First-principles data

| compound | symmetry | system | method | remark | result | experiment |
|---|---|---|---|---|---|---|
| CaHOF | R3m | +1.6% biaxial strain in the (0001) plane | optB88-vdW | - | average volume per atom 14.2 A^3/atom | - |
| Sr$_2$Sn$_4$TeS$_5$ | C2 | - | SOGGA | doubtful: the cells may differ in a second way, such as a distortion that only some of them made, so their differences needn't come from the stated change | one-third of the trace of the high-frequency dielectric tensor 12.51 | - |
| CdI2-type ZrSe$_2$ | - | - | r²SCAN+D3(BJ) | - | max. Γ phonon freq. (computed cell) 260.5 cm-1 | - |
| In3Ga4NAs6 | Cm | - | r2SCAN meta-GGA | - | ⟨d$_{NN}$⟩ (N site, 4-fold coordination) 2.197 angstrom | - |
| TiPd5P | P4/mmm | - | mBEEF | - | ΔH$_f$ -0.67 eV/atom | - |
| TiZrSnS$_6$ | Cm | - | DFT-LDA | doubtful: it includes the strain energy of another functional's geometry | ΔH$_f$ -1.15 eV/atom | - |
| Sr3SnS4 | Pmm2 | at 6 GPa | DFT (PBEsol) | - | average volume per atom 23.7 A^3/atom | - |
| HfV3N4 | I4/mmm | - | DFT (PBEsol) | - | ΔH$_f$ -1.27 eV/atom | - |
| Cu$_2$AlTlSe$_4$ | I$\bar{4}$ | - | HSE12s | - | theoretical energy band gap 0.87 eV | - |
| Cd$_3$Zn$_2$Se$_3$STe | Cm | - | HSE06 hybrid DFT | - | average volume per atom 26.8 A^3/atom | - |
| Au$_8$Sn | I4/mmm | on the lattice of Pt8Sn | DFT-LDA | - | theoretical energy band gap 0.00 eV | - |
| HfTi$_4$Mn | C2/m | -3.6% biaxial strain in the (001) plane, other dimensions held | HSE06 hybrid DFT | - | DOS within ~0.2 eV of E$_F$ 0.447 states/eV per atom; E$_{strain}$ 49.53 meV atom⁻¹; average in-plane stress (tensile positive) -14.20 GPa | - |
| In5GaP5As | P3m1 | - | DFT (PBEsol) | doubtful: the gap is so narrow that the bands may be crossed or inverted | theoretical energy band gap 0.13 eV | - |
| zinc-blende CdS | F$\bar{4}$3m | +2% biaxial strain in the (111) plane | WC | - | E$_{strain}$ 5.998 meV atom⁻¹; average in-plane stress (tensile positive) 1.941 GPa | - |
| Al$_5$N$_2$PAs$_2$ | Cm | - | r2SCAN meta-GGA | - | hole effective mass (harmonic mean over directions) 0.448 m_0 | - |
| K$_2$O | Pnma | - | HSE06 hybrid DFT | - | theoretical energy band gap 3.62 eV | - |
| Ti$_4$ZrRh | P4/mmm | - | DFT (PBEsol) | - | in-plane ρλ product 8.046 10⁻¹⁶ Ω m²; ν (Hill average) 0.318; longitudinal sound speed in the polycrystalline material 5.654 km/s; transverse acoustic velocity v$_T$ in polycrystalline form 2.921 km/s; Debye temperature (elastic) 380.6 K | - |
| LaRuSi3 | I4mm | - | vdW-DF2 | - | average volume per atom 19.8 A^3/atom | - |
| L12 Ag$_3$In | - | -1% uniaxial strain along [111] | AM05 | doubtful: the k-mesh, or the interpolation on it, may be too coarse | average volume per atom 17.7 A^3/atom | unstrained Ag3In (Pm-3m): volume 17.79 Å³/atom (diffraction) |
| Pt8Pd | I4/mmm | - | EAM (force field) | - | bulk modulus 284 GPa | - |
| As2Se5 | Fdd2 | - | DFT (PBEsol) | - | lowest zone-centre optic mode frequency (negative when imaginary) 10.55 cm-1; one-third of the trace of the high-frequency dielectric tensor 5.617; mean long-wavelength refractive index 2.370 | As2Se5 (amorphous, glass): refractive index 2.653 (at 5000 nm) |
| Sr$_3$Sc$_2$O$_6$ | I4/mmm | +2.4% biaxial strain in the (001) plane | HSE06 hybrid DFT | - | theoretical direct gap E$_g$,dir 4.129 eV | - |
| CsN3 | R-3m | - | SCAN0 | - | theoretical energy band gap 5.86 eV | - |
| Ta$_3$TiW$_4$ | P4/mmm | - | DFT-LDA | - | DOS within ~0.2 eV of E$_F$ 0.907 states/eV per atom | - |